Calculated properties

compound  space group  case  experimental value  theory  remark  result
BaLiTeF  P4/nmm  -  -  PET-MAD-S 1.6+D3(BJ) (machine-learned potential)  -  wavenumber of the lowest-lying optical phonon at the Brillouin zone centre (negative if imaginary) 73.39 cm-1
NaBe$_{2}$BO$_{3}$F$_{2}$  R32, no. 155  pressure: 5 GPa  NaBe2BO3F2 (C2) at ambient pressure: volume 10.66 Å³/atom (diffraction)  PET-MAD-S 1.6 (machine-learned potential)  -  average volume per atom 9 Å³/atom
w-aluminum nitride  -  +1.5% uniaxial deformation along [11$\bar{2}$0]  AlN (F-43m): highest zone-centre phonon 646 cm⁻¹ (film, infrared spectroscopic ellipsometry)  GGA-PBEsol  without LO-TO splitting  ω$_{max}$(Γ) 711 cm-1
LaAlH$_{6}$  R$\bar{3}$m, no. 166  ε$_{biax}$ = +0.5% in the (0001) plane  -  GGA-PBEsol  -  wavenumber of the lowest-lying optical phonon at the Brillouin zone centre (negative if imaginary) -217.9 cm-1
ordered SnS$_{0.25}$Se$_{0.5}$Te$_{0.25}$  Pm, no. 6  -  -  GGA-PBEsol  -  hole effective mass (harmonic mean over directions) 0.418 m_0
Tl2CsScF6  I4/m  -  -  GGA-PBEsol  -  average volume per atom 20 Å³/atom
MoIrSiGe  Pmm2, no. 25  -  -  PET-OMAD-S (machine-learned potential)  -  average volume per atom 14 Å³/atom
AgAu$_{2}$Sn  Pmm2, no. 25  at the lattice parameters of AgCu$_{2}$Sn  -  GGA-PBEsol  -  mean nearest-neighbour (NN) spacing 2.731 angstrom; average distance from the Au site to its 12 nearest neighbors 2.795 angstrom
ordered Hf$_{0.2}$Ti$_{0.8}$N  I4/m, no. 87  ε$_{biax}$ = -3% in the (100) plane  -  r²SCAN  doubtful  strain-induced change in total energy 38.71 meV/atom
TaSiC$_{2}$  P3m1, no. 156  -  -  GGA-PBE  -  E$_{form}$ -0.1 eV per atom
AuCu$_{9}$Ga$_{2}$  P3m1, no. 156  ε$_{biax}$ = +1.6% in the (0001) plane  -  AM05  doubtful  electronic density of states near the Fermi level (within about 0.4 eV) 0.318 states/eV per atom
NbWCo$_{6}$  P$\bar{6}$m2, no. 187  -  -  MACE-MPA-0 (machine-learned potential)  -  second-order elastic constant C$_{44}$ 88.38 GPa
AuGaSeTe  I212121  -  -  r²SCAN  -  E$_{form}$ -0.3 eV per atom
SrCa$_{3}$CrO$_{6}$  C2/c, no. 15  -  -  PBE+U  -  maximum local spin moment 2.060 μ_B
In$_{3}$PAs$_{2}$  I$\bar{4}$m2, no. 119  -  -  r²SCAN  -  incompressibility 62 GPa
fcc nickel  -  -  shear modulus 76 GPa (typical value), Young's modulus 207 GPa, C11 247 GPa (fcc, 300 K)  GGA-PBEsol  -  electronic density of states near the Fermi level (within about 0.2 eV) 1.627 states/eV per atom; average electron speed at the Fermi level 2.962 10⁵ m/s; spin polarization near the Fermi level -79.63 %; Voigt–Reuss–Hill shear modulus 109.8 GPa; modulus of elasticity (Hill average) 283.3 GPa; second-order elastic constant C$_{11}$ 315.9 GPa